Cs4AuCuAs2 [C2/m], at 6 GPa / DD-r2SCANH / calculated band gap: 1.42 eV
HfTe [P-6m2], at 2 GPa / r²SCAN / calculated band gap: 0.00 eV
niobium diarsenide [C2/m], -1.5% biaxial strain in the (100) plane / HSE / calculated band gap: 0.00 eV [lab value: unstrained NbAs2 (C2/m): band gap 0 eV (a metal, no gap)]
Y3PdHg2 [P-3m1] / HSE / calculated band gap: 0.00 eV